Calculated properties

The (110) face of H6 Na2 Pt1 [Fm3̄m] (10.2 Å thick layer) was studied in HSE06@PBE, where its IP equals 6.9 eV.
A selenium substitutional on antimony in Hg1 K1 Sb1 [P6₃/mmc] (dopant: Se, 25%) was studied in PBEsol, where its lattice parameter a equals 4.821 Å, its average nearest-neighbor distance at the 3-coordinate dopant site equals 2.783 Å and its change in average atomic volume equals -3.697 %.
In1 O4 Sc1 Zn1 [R3m] was studied in PBE, where its effective mass of electrons equals 0.27 m_e.
Within PBE+D3(BJ), an ultrathin sheet of rhombohedral antimony telluride [R3̄m] (1-layer) is found to have a cleavage energy of 0.5 J/m².
Experimentally, the (110) surface of CdTe (F-43m) has an ionisation energy of 5.8 eV ((110) face). Within LDA, the (110) face of cadmium telluride (11.7 Å thick layer) is found to have an IP of 5.3 eV.
Within LDA, In16 S7 Se5 [Pm] is found to have a mixing enthalpy with respect to Pnnm In₄Se₃ and Pnnm In₄S₃ of 4.204 meV atom⁻¹.
Within PBE+D3(BJ), an ultrathin sheet of 1T-titanium diselenide (layer count 2) is found to have a work function φ of 5.3 eV.
A tellurium substitutional on phosphorus (site 2 of 4) in Al5 As2 Ga1 P4 [Cm] (site fraction 1/12) was studied in LDA, where its DOS within ~0.4 eV of E_F equals 0.221 states/eV per atom.
Within PBE, an yttrium substitutional on lanthanum in B2 La1 Ru3 [P6/mmm] (dopant: Y, 16.7%) is found to have a lattice parameter a of 5.587 Å, a c-axis lattice parameter of 3.028 Å, an average nearest-neighbor distance at the 20-coordinate dopant site of 3.154 Å and a change in average atomic volume of -0.540 %.
Within r2SCAN, the (112̄0) face of Ba1 Cd2 P2 [P3̄m1] (8.9 Å thick layer) is found to have a mean nearest-neighbour distance of 2.724 Å, a film thickness (nucleus to nucleus) of 6.709 Å and a shortest interatomic contact of 2.581 Å.
Al2 B3 N4 P1 [Imm2] was studied in vdW-DF-cx, where its theoretical widest band gap in the vicinity of the Fermi level equals 0.868 eV and its theoretical E_gap (HOMO-LUMO) equals 0.868 eV.
The neutral oxygen vacancy (site 1 of 4) in Al1 Cd1 In1 O4 [R3m] (28-atom supercell) was studied in PBEsol, where its theoretical widest band gap in the vicinity of the Fermi level equals 1.257 eV and its theoretical E_gap (HOMO-LUMO) equals 1.257 eV.
Hf1 O8 Ti2 Zr1 [I4̄] was studied in r2SCAN, where its effective mass of electrons equals 5.07 m_e.
Sn3MgO4 [Amm2] was studied in PBE+D3(BJ), where its lattice parameter a equals 3.906 Å, its b equals 7.546 Å, its c-axis lattice parameter equals 9.395 Å, its mass density equals 5.331 g/cm^3, its mean nearest-neighbour distance equals 2.111 Å and its average interlayer spacing equals 4.697 Å.
The (001) face of O1 Se1 Zr1 [P2₁3] (8.7 Å thick layer) was studied in SevenNet-0 (machine-learned potential), where its surface energy equals 0.9 J/m².
Within rev-vdW-DF2, an iron substitutional on tungsten in Ta1 Te4 W1 [P6̄m2] (site fraction 1/4) is found to have a DOS within ~0.4 eV of E_F of 0.557 states/eV per atom, a spin polarization near the Fermi level of 10.06 %, a total magnetic moment per cell of 1.377 μ_B and a largest local spin magnetic moment μ_spin of 1.557 μ_B.
Measurements on Ca (Fm-3m) find a Poisson's ratio of 0.31 (fcc, polycrystal), a longitudinal speed of sound of 4180 m/s (α (Cu type, fcc)), a transverse speed of sound of 2210 m/s (fcc (A1), 348 K) and a Debye temperature of 226 K (calorimetric, heat capacity Debye fit). Within PBE, α-calcium is found to have an isotropic Poisson ratio (VRH) of 0.280, a longitudinal sound velocity v_l (polycrystalline) of 4.306 km s⁻¹, a transverse elastic wave velocity in the polycrystal of 2.381 km s⁻¹ and an elastic-constant Debye temperature T_D of 226.9 K.
As measured, SiO2 (amorphous) has an ionisation energy of 9.4 eV. The (100) face of α-cristobalite silica [P4₁2₁2] (5.0 Å thick layer) was studied in PBEsol, where its IP equals 8.6 eV.
Within WC, the (010) face of titanium monosilicide [Cmmm] (4.1 Å thick layer) (remark: doubtful: it includes the strain energy of another functional's geometry) is found to have a surface energy of 1.2 J/m².
Ga3 In2 N8 Y3 [Cm] was studied in PBE (remark: doubtful: it includes the strain energy of another functional's geometry), where its formation enthalpy equals -0.5 eV per atom.
The (112̄0) face of Ni2 S1 Se1 [P6̄m2] (5.4 Å thick layer) was studied in RPBE (remark: doubtful: it includes the strain energy of another functional's geometry), where its surface energy equals 0.4 J/m².
As measured, bulk RuGe (B20 cubic, P213) has a band gap of 0.15 eV (ceramic, electrical resistivity). Within HSE06, the (001) surface of B20 RuGe [P213] (9.8 Å film) is found to have a theoretical electronic band gap of 0.0 eV.
The (010) face of Ge2 Ir1 Pt1 [Pmc2₁] (12.5 Å thick layer) was studied in PBE, where its DOS within ~0.2 eV of E_F equals 0.232 states/eV per atom.
Mo1 Se1 Te1 [R3m] was studied in LDA, where its effective mass of electrons equals 0.55 m_e.
Within HSE06@PBE, an ultrathin sheet of Ga1 In1 S2 [P6₃mc] (1-layer) is found to have a theoretical electronic band gap of 2.8 eV.
Within r²SCAN+D3(BJ), a sheet of SnGeSe4 [P2/m] (4 layers) is found to have an IP of 6.0 eV.
Within PBE0@PBE, Al1 Ga1 N2 [P4/mmm] is found to have a theoretical minimum direct band gap of 4.158 eV.
Within PBE, a germanium substitutional on boron (next to 1 N) in B2 N1 P1 [R3m] (site fraction 1/14) is found to have a theoretical E_gap (HOMO-LUMO) of 0.000 eV.
A neutral selenium antisite on the tellurium site (site 1 of 6) in Se1 Te11 [P1] (36-site supercell, μ_Te at the Te-rich limit) was studied in PBE+D4 (remark: doubtful: it includes the strain energy of another functional's geometry), where its formation energy E_f equals -0.2 eV.
In experiments on Ga2 Mg1 Sc2 (P4/mbm), a = 7.158, c = 3.917 Å (293 K, diffraction). Within PBEsol, Ga2 Mg1 Sc2 [P4/mbm] is found to have a lattice parameter a of 7.185 Å and a c-axis lattice parameter of 3.757 Å.
The (100) face of In4 S5 Se1 [C2] (19.5 Å thick layer) was studied in PBE, where its conduction band minimum below the vacuum level equals 5.5 eV.
Within LDA, ZrSeTe [P-3m1] is found to have a DOS within ~0.2 eV of E_F of 0.242 states/eV per atom.